Simulation summary

Q: What does r2SCAN+D3(BJ) give for trigonal WTiSSe3 (P3m1)?
A: The density is 6.756 g/cm^3, the average nearest-neighbor distance ⟨dNN⟩ is 2.499 Å, the cell length a is 3.349 Å, the c lattice constant is 12.67 Å and the average of the 6 shortest interatomic distances from the Ti site is 2.485 Å.

Q: What does TPSS give for orthorhombic HfSiO4 (Imm2) (remark: doubtful)?
A: The directional harmonic mean hole mass ⟨1/mh*⟩⁻¹ is 2.497 mₑ.

Q: What does PBE give for a sheet of Ge2PbC3 (under an in-plane biaxial strain of +1.2%) (remark: doubtful)?
A: The workfunction is 3.94 eV.

Task: estimate the PBEsol result for tetragonal ordered Sn0.5Si0.5C (P-4m2) ((100) plane strained biaxially by +1%).
Answer: strain-induced change in total energy 3.170 meV atom⁻¹ and avg. in-plane stress (+ = tension) 3.997 GPa

Q: What does SevenNet-0 (machine-learned potential) give for CdTe ([110], [001] shear strain component = +3%) (remark: without LO-TO splitting)?
A: The highest Γ-point phonon frequency is 127 1/cm.
Experiment gives unstrained CdTe (F-43m) a highest zone-centre phonon of 141 cm⁻¹ (Raman scattering).

Q: What does rev-vdW-DF2 give for orthorhombic Ru3Ir (Pmm2) ((010) plane strained biaxially by -0.75%)?
A: The calculated band gap Eg is 0.00 eV.

Task: estimate the MACE-MPA-0 (machine-learned potential) result for RuCu (P4/mmm).
Answer: formation enthalpy 0.38 eV/atom

Task: estimate the PBE result for tetragonal Be12Ti.
Answer: density of electronic states g(E) within roughly 0.4 eV on either side of the Fermi level 0.211 states/eV per atom

Task: estimate the HSE06@PBE result for trigonal ordered Ga0.5Al0.5N (P3m1) (+2% [0001] uniaxial strain, lateral dimensions fixed).
Answer: calculated lowest direct bandgap 3.848 eV

Q: What does PBEsol give for tetragonal Fe6CoNi5 (P4/mmm) ((001) plane strained biaxially by +3%)?
A: The cell length a is 3.609 Å, the c lattice constant is 10.16 Å, the density is 8.628 g/cm^3, the average nearest-neighbor distance ⟨dNN⟩ is 2.470 Å, the smallest first-neighbour distance of iron is 2.460 Å and the longest Fe bond length in the first coordination shell is 2.552 Å.

Task: estimate the PET-MAD-S 1.6 (machine-learned potential) result for monoclinic ordered Zr0.5Ti0.5H (Pm) ((001) plane strained biaxially by +0.75%).
Answer: strain-induced change in total energy 0.805 meV atom⁻¹ and avg. in-plane stress (+ = tension) 1.489 GPa

Q: What does PBE give for cubic RbMnF3 (remark: not the ground state)?
A: The formation enthalpy is -2.57 eV/atom.

Task: estimate the SevenNet-0 (machine-learned potential) result for rhombohedral CdZn2Ga2O6 (R3m) (remark: without LO-TO splitting).
Answer: highest Γ-point phonon frequency 618 1/cm

Task: estimate the PBEsol result for HfV3O8 (Pmmm).
Answer: density of electronic states g(E) within roughly 0.4 eV on either side of the Fermi level 0.546 states/eV per atom and spin polarisation of the electronic states near the Fermi level 93.27 %

Task: estimate the PBE result for Ag3Cu2NiPb2 (Amm2) (on the lattice of Ag3Cu2NiSn2).
Answer: density of electronic states g(E) within roughly 0.2 eV on either side of the Fermi level 0.374 states/eV per atom

Q: What does EAM (force field) give for orthorhombic Mo2Pt3Pd (Pmm2)?
A: The atomic volume is 15.4 Å^3/atom.